- C15b AuBe5: PBE bulk elastic modulus 142 GPa
- C2SiTa in P6_3mc, No. 186: SevenNet-l3i5 (machine-learned potential) elastic stiffness coefficient c44 50.26 GPa
- Se2Sn, isolated sheet: HSEsol EA 5.12 eV
- WTiSSe3 in P3m1: LDA D(E) averaged from about 0.2 eV below to about 0.2 eV above E_F 0.233 states/eV per atom
- LiO3Ta in Pm-3m, No. 221: LDA (remark: doubtful) orientationally averaged effective hole mass (harmonic average) 1.635 m_e
- CoNi3Si8 in R-3m, No. 166, +1% biaxial strain in the (0001) plane, other dimensions held: PBE ⟨d_NN⟩ 2.335 Å, shortest Si–neighbor distance in the first coordination shell 2.294 Å, longest center-to-vertex distance in the Si coordination polyhedron 2.726 Å
- PbSe2Sn in R-3m, No. 166: PBE E_form -0.49 eV atom⁻¹
- IrP3 in Im-3, No. 204, on the lattice of IrAs3: PBEsol (remark: doubtful: the gap is so narrow that the bands may be inverted) average electron effective mass 0.88 m_e
- Hf2S3Te5W2 in Pm, No. 6: rev-vdW-DF2 D(E) averaged from about 0.4 eV below to about 0.4 eV above E_F 0.569 states/eV per atom
- Ge5Si9 in R3m, No. 160, +1.5% uniaxial strain along [0001]: LDA cell volume per atom 21.0 A^3/atom
- Ba2O6TiZr in Pmm2, No. 25, +1.5% uniaxial strain along [001], other dimensions held: r2SCAN energy difference ΔE with respect to the unstrained lattice 1.767 meV per atom, uniaxial stress (+ tensile, − compressive) 3.043 GPa
- AuCu3Sn4 in C2/m, No. 12: PW91 min. optical phonon freq. at Γ (imag. as negative) 46.63 cm-1
- CGeSi2 in P3m1, No. 156: LDA cell volume per atom 14.7 A^3/atom
- NbS2Te2W in P3m1, No. 156, -1% uniaxial strain along [11-20]: rVV10 cell volume per atom 23.1 A^3/atom
- Na2Zn2SiSe in P4mm: PBE (remark: doubtful: it includes the strain energy of another functional's geometry) E_form -0.35 eV atom⁻¹
- BGaP2 in P-6m2, No. 187: PBE calculated minimum vertical band gap 0.959 eV
- Br2MnN2V in P-6m2, No. 187, +1.5% biaxial strain in the (0001) plane, other dimensions held: rev-vdW-DF2 calculated E_gap 0.00 eV
- MoNbSi4TiV in Pmm2, No. 25, -1.2% biaxial strain in the (010) plane: PBEsol longest center-to-vertex distance in the Si coordination polyhedron 3.048 Å, ε_⊥ (normal to the (010) plane) 1.057 %
- bixbyite In2O3 in Ia-3: PBE+D3 (remark: doubtful: it includes the strain energy of another functional's geometry) E_form -1.63 eV atom⁻¹; vs observed: formation enthalpy -927.4 kJ/mol (298 K)
- AsPSnZn in P3m1, No. 156: PBEsol min. optical phonon freq. at Γ (imag. as negative) 49.79 cm-1
- In2SeS, sheet: r2SCAN (remark: doubtful) ionisation energy 6.51 eV
- wurtzite InAs in P63mc, +2% uniaxial strain along [1-100], other dimensions held: GFN1-xTB (tight binding) min. optical phonon freq. at Γ (imag. as negative) 20.37 cm-1
- AgMo in P4/mmm, No. 123, +1.2% biaxial strain in the (001) plane: PBEsol D(E) averaged from about 0.2 eV below to about 0.2 eV above E_F 0.721 states/eV per atom, mean magnitude of the group velocity on the Fermi surface 5.831 10⁵ m/s, mean in-plane stress (negative in compression) 4.111 GPa
- epsilon-In2S3: PBE unit-cell parameter a 6.664 Å, unit-cell parameter c 17.89 Å, density ρ 4.719 g cm⁻³, ⟨d_NN⟩ 2.594 Å; vs observed: a = 6.561, c = 17.57 Å (diffraction); In2S3 (β, I41/amd): density 4.613 g/cm³ (single crystal)